Computed values

formula; space group; case; theory; remark; average volume per atom [A^3/atom]; measured
cinnabar-type HgSe; -; -; rev-vdW-DF2; -; 26; HgSe (F-43m): volume 28.15 Å³/atom (diffraction)
AlB2-type MnB2; -; -; PBEsol; not the ground state; 7; volume 7.92 Å³/atom (diffraction)
MoBr4; No. 12; uniaxial strain ε = +1.6% along [001]; r2SCAN+rVV10; -; 27; -
6H-Ba4Ta2O9; No. 176; -; MACE-MPA-0+D3(BJ) (machine-learned potential); -; 18; volume 17.83 Å³/atom (diffraction)
C10H12Sb2O4; P-1; -; rVV10; -; 12; -
Mg7Li; No. 187; -; r²SCAN; -; 22; -
Pd3S; Cmcm; +1.5% uniaxial strain along [100]; PBEsol; -; 15; -
Sr2Ni6Sn; C2/m; -0.5% uniaxial strain along [100]; SevenNet-l3i5 (machine-learned potential); -; 17; -
Cu2RhAl3; No. 123; -; BEEF-vdW; -; 14; -
Ag3Cu3Ga2; Pmmm; -; PET-OMat-S (machine-learned potential); -; 15; -
Ba2CoPO6; Fm-3m; -; MS-B86bl; -; 12; -
YTaN2O; No. 154; -; PBEsol; -; 12; -
Pt2AgAuGa4; No. 6; under biaxial strain of +2% in the (010) plane; PET-OMat-S (machine-learned potential); -; 17; -
Hg5SSeTe3; R3m; -1.6% biaxial strain in the (0001) plane; PET-OMAD-S (machine-learned potential); -; 31; -
Sr2RhCdN; P4/mmm; -1% uniaxial strain along [001]; r²SCAN; -; 23; -
CaHF; No. 59; -; r²SCAN; -; 13; -